Computed values

Crystal  Space group  Case  Method  Remark  Result  experiment
Ca2LaNi  P4mm  (110) surface, 10.0 Å film  HSEsol  -  calculated energy gap 0.00 eV  -
Br6 Cd1 K4  R-3c  neutral missing cadmium atom, 44 atoms per supercell  DFT-HSE06  -  calculated largest energy gap near the Fermi level 4.033 eV; net spin magnetisation per cell 2 μB; highest spin magnetic moment among all atomic sites 0.216 μB  -
L12 Fe3Pt  -  nickel replacing iron, on 1 of 24 sublattice sites  DFT-HSE06  doubtful: the cells may differ in a second way, such as a distortion that only some of them made, so their differences needn't come from the stated change  density of states N(E) averaged over approximately EF ± 0.4 eV 0.352 states/eV per atom; degree of spin polarisation around EF -49.79 %; highest spin magnetic moment among all atomic sites 3.463 μB  -
La1 Mn7 O12  Im-3  neutral missing oxygen atom, 40-atom cell, chemical potentials of the pure elements  DFT-PBEsol  -  formation energy E_f 4.11 eV  -
A15 Nb3Sb  -  neutral missing niobium atom, 32-atom host supercell, Sb-rich regime  optB88-vdW  doubtful: it includes the strain energy of another functional's geometry  formation energy E_f 1.78 eV  -
BaIrO3  C2/c  -  DFT-PBEsol  -  lattice parameter along the a axis 5.679 Å; lattice parameter b 9.856 Å; lattice parameter c 14.35 Å; conventional unit cell angle β 92.19 degrees  a = 5.746, b = 9.929, c = 14.343 Å (6-layer polytype, polycrystal, powder X-ray diffraction, on the paper's own axes)
Ag1 Al1 Mo3 Nb3  R3  neutral silver on the molybdenum site, 32 atoms per supercell  DFT-r2SCAN  -  density of states N(E) averaged over approximately EF ± 0.4 eV 0.866 states/eV per atom  -
RaZnPF  P4/nmm  -  SOGGA  doubtful: it includes the strain energy of another functional's geometry  formation energy from the elements -1.79 eV per atom  -